CrRh₆Zn₅ in Cmmm; r2SCAN; net magnetic moment 0.20 μB per atom
Co₃Sn₂Se₂ in R3̄m; r2SCAN; net magnetic moment 0.14 μB per atom
HfTi₂SnC in P4/mmm; r2SCAN; net magnetic moment 0.00 μB per atom
SrSc(PO₄)₂ in C2/m; r2SCAN; net magnetic moment 0.08 μB per atom
MnFeCoGa in Pmmm; r2SCAN; net magnetic moment 1.84 μB per atom [lab value: MnFeCoGa (F-43m): saturation moment per atom 0.8 μB (5 K, SQUID magnetometry)]
Ba₇AgBi₂O₂ in I4/mmm; r²SCAN+rVV10; net magnetic moment 0.00 μB per atom
TaNb₅Te₁₂ in C2/m; r²SCAN+rVV10; net magnetic moment 0.00 μB per atom
Y₄CSe in C2/c; r2SCAN; net magnetic moment 0.00 μB per atom